Formula	Symmetry	System	observed	Theory	Volume [Å³ per atom]
InGaNAs	Pm	-1% uniaxial strain along [010]	-	PET-OMat-S (machine-learned potential)	19
TiSnS$_{4}$	I$\bar{4}$	-1.5% uniaxial strain along [001]	-	DFT-r2SCAN	27
TlSe	P63/mmc	started as NiAs type	TlSe (I4/mcm): volume 28.02 Å³/atom (diffraction)	DFT-PBE	28
Th3Cd5	Cmcm	-	-	DFT-r2SCAN	27
14H-SiC	-	-0.8% uniaxial strain along [1-100]	unstrained SiC (P3m1): volume 10.35 Å³/atom (diffraction)	DFT-r2SCAN	10
LuOs$_{3}$B$_{2}$	P6/mmm	-	volume 13.16 Å³/atom (diffraction)	PET-MAD-S 1.6 (machine-learned potential)	13
layered hexagonal AlN	P63/mmc	-	AlN (P63mc): volume 10.43 Å³/atom (diffraction)	DFT-PBE	10
ordered Cd$_{0.5}$Zn$_{0.5}$O	P3m1	+3% biaxial strain in the (0001) plane	-	DFT-r2SCAN	14
Ca5Mn2Bi6	Pbam	-	-	DFT-PBE	31
ZnCd$_{3}$S$_{3}$Se	P1	P1 order with 42% unlike pairs	-	Stillinger-Weber (force field)	24
HfMo$_{3}$N$_{4}$	C2/m	+3.6% uniaxial strain along [100]	-	MACE-MPA-0 (machine-learned potential)	11
Ta3VC4	C2/m	-	-	PET-OMat-S (machine-learned potential)	11
TaNbP2	Pmm2	-	-	PET-OMAD-S (machine-learned potential)	15
ferroelectric LiTaO$_{3}$	R3c	-1% uniaxial strain along [11-20]	unstrained LiTaO3 (R3c): volume 10.57 Å³/atom (293 K, diffraction)	DFT-PBEsol	10
TaTi$_{3}$Si$_{4}$	Pmmm	+0.5% biaxial strain in the (100) plane	-	PET-OMat-S (machine-learned potential)	15
MgGeO$_{3}$	P4mm	at 0.5 GPa	MgGeO3 (C2/c) at ambient pressure: volume 10.88 Å³/atom (293 K, diffraction)	PBE+D3(BJ)	11